Simulation summary

lanthanum yttrium lutetium oxide (La2YLuO6) (P3m1, trigonal), +0.5% strain applied along the [0001] axis / PBE / average volume per atom: 15.1 Å³/atom
ditantalum pentoxide (Ta2O5) (Pmm2, orthorhombic), +3.6% equibiaxial strain in (001) / PET-OMat-S+D3(BJ) (machine-learned potential) / average volume per atom: 13.3 Å³/atom [measured: unstrained Ta2O5 (Pmmm): volume = 12.73 Å³/atom (diffraction)]